First-principles data

CsAuCdTe2 in Cmme | HSE06 | formation enthalpy: -0.72 eV atom⁻¹
BaSrC4 in P-1 | r2SCAN | static dielectric constant: 9.4
TaV3Zn2C2 in P3m1 | r2SCAN | formation enthalpy: -0.44 eV atom⁻¹
V6Mo3AlZn2 in Immm | BEEF-vdW | atomic volume: 14.3 Å³ per atom
YScIn2N4 in P4mm, -2% biaxial strain in the (001) plane | PBEsol | E(ε) − E(0): 9.839 meV/atom | mean in-plane stress σ_∥ (positive = tensile): -6.340 GPa
cubic Tl2SiF6 in Fm-3m | HSE06 | calculated E_g: 6.26 eV
GeSi5N8 in F-43m, +1.6% uniaxial strain along [111] | PBEsol | E(ε) − E(0): 4.620 meV/atom | longitudinal stress in uniaxial tension (+) or compression (−): 10.76 GPa
Fe2Zn2OTe3 in C222 | r2SCAN (remark: doubtful: it relaxed to a cell whose proportions differ from the given one's by over 8%) | atomic volume: 22.9 Å³ per atom
Sr2MnSeO6 in I4/m | PBEsol (remark: not the ground state) | wavenumber of the lowest-lying optical phonon at the Brillouin zone centre (negative if imaginary): -293.8 cm^-1
YTaAs in I4/mmm, +1.5% biaxial strain in the (001) plane | HSEsol | E(ε) − E(0): 7.812 meV/atom | mean in-plane stress σ_∥ (positive = tensile): 4.039 GPa
TiSe2 in R3m | PBEsol+DMFT | maximum PM-phase persistent d-shell moment: 0.095 μB | largest unscreened (instantaneous) d-shell local moment: 1.471 μB | quasiparticle mass renormalisation: 1.096
CaPtBr6 in R-3 | PET-OMat-S (machine-learned potential) | atomic volume: 30.3 Å³ per atom
SrGaP in P3m1 | BEEF-vdW | elastic tensor component C13: 26.09 GPa | elastic tensor component C33: 57.77 GPa | elastic tensor component C44: 32.85 GPa | VRH Poisson's ratio: 0.235 | aggregate compressional wave velocity V_P: 4.237 km/s | speed of sound (shear waves, polycrystal): 2.493 km/s
TiO2-II, -1.5% biaxial strain in the (001) plane | HSE06 | calculated E_g: 4.16 eV; vs experiment: TiO2 (Pbcn): band gap = 3.18 eV (powder, nanostructure, valence-loss EELS and UV-VIS diffuse reflectance)
Sc3BiSeTe5 in Cm, -1% biaxial strain in the (100) plane | rVV10 | atomic volume: 30.7 Å³ per atom
TaWMo4 in P-3m1 | optB88-vdW | DOS near E_F (about ±0.2 eV): 0.492 states/eV per atom
MgNb2Ni3 in P4/mmm, -1.6% biaxial strain in the (001) plane | HSE06 | atomic volume: 13.5 Å³ per atom
Ba2GaSbO6 in Fm-3m | PET-OMAD-S (machine-learned potential) | atomic volume: 13.1 Å³ per atom
B5PAsSb3 in R3m | SevenNet-0 (machine-learned potential) | K_0: 127 GPa
antiperovskite Ca3SnO, +1.5% biaxial strain in the (111) plane | r2SCAN (remark: without LO-TO splitting) | ω_max(Γ): 287 cm^-1
Nb2GaC in R3m | vdW-DF2 | DOS near E_F (about ±0.2 eV): 0.443 states/eV per atom | ⟨v_F⟩: 4.284 10⁵ m/s
Y2PdAg in P4/mmm, +1% biaxial strain in the (110) plane | r2SCAN (remark: without LO-TO splitting) | ω_max(Γ): 168 cm^-1
ZrSnSSe3 in Cm | GW (G0W0 from r²SCAN) | calculated E_g: 1.16 eV
BaPtAuGe2 in I-4m2 | PET-OMAD-S (machine-learned potential) (remark: without LO-TO splitting) | ω_max(Γ): 187 cm^-1
SrBeAsH in P3m1 | PBEsol+D3(BJ) | m_e*: 0.75 m₀
Pd5Zn2Cu in I4/mmm | PBEsol | G_Hill: 51.22 GPa | isotropic Young's modulus in the Voigt–Reuss–Hill (VRH) scheme: 140.3 GPa | elastic tensor component C11: 197.6 GPa | elastic tensor component C12: 176.5 GPa | elastic tensor component C13: 163.6 GPa | elastic tensor component C33: 209.2 GPa
AlGa3AsSb3 in Pmm2 | optB88-vdW | mixing enthalpy with respect to Pmm2 Ga4AsSb3 and Pmm2 Al4AsSb3: -5.631 meV/atom
MnP-type WP in Pnma | rSCAN | DOS near E_F (about ±0.2 eV): 0.366 states/eV per atom
BaZnGaSi2 in I-4m2 | r²SCAN+SOC | DOS near E_F (about ±0.2 eV): 0.189 states/eV per atom
FeMn3B2 in Fmm2, +1% biaxial strain in the (001) plane | LDA | atomic volume: 8.3 Å³ per atom
Nb4N5 in I4/m, -1.6% biaxial strain in the (001) plane | HSEsol | calculated E_g: 0.00 eV
infinite-layer SrCuO2 in P4/mmm, +1.6% biaxial strain in the (001) plane, other dimensions held | PET-OMAD-S (machine-learned potential) | wavenumber of the lowest-lying optical phonon at the Brillouin zone centre (negative if imaginary): 139.1 cm^-1